First-principles data

When InGaAl2O6 [C2/c] is calculated with HSE06, the computed band gap is 3.54 eV.

We ran r²SCAN on K-phase YSiO2N [C2/c] and found that its computed band gap is 4.79 eV.

When Ca1 Ge4 O9 [#5] is calculated with HSE06, the computed band gap is 4.08 eV.

When CaPtSi3 [I4mm] is calculated with r²SCAN, the computed band gap is 0.00 eV. In experiments on CaPtSi3 (I4mm), the band gap is 0 eV (a metal, no gap).

We ran HSE06 on Tm4Si2O7S3 [I41/amd] (remark: 4f levels left out) and found that its computed band gap is 3.66 eV.

When antiperovskite Li$_3$OBr is calculated with HSE06, the computed band gap is 5.88 eV.

We ran r²SCAN on intermetallic CaPdSn [#62] and found that its computed band gap is 0.00 eV.

We ran HSE06 on rhombohedral BiAlO3 [R3c] and found that its computed band gap is 4.06 eV.

When cubic SrTiO$_3$ is calculated with HSE06, the computed band gap is 3.34 eV. In the lab, SrTiO3 (Pm-3m) shows a band gap of 3.25 eV (perovskite, indirect).

When the zirconium copper oxide Zr$_3$CuO [#63] is calculated with r²SCAN, the computed band gap is 0.00 eV.

When the magnesium chloride MgCl$_6$ [#2] is calculated with DD-RSH-CAM, the computed band gap is 5.67 eV.

We ran HSE06 on K2LiRuH6 [P-3m1] and found that its computed band gap is 2.38 eV.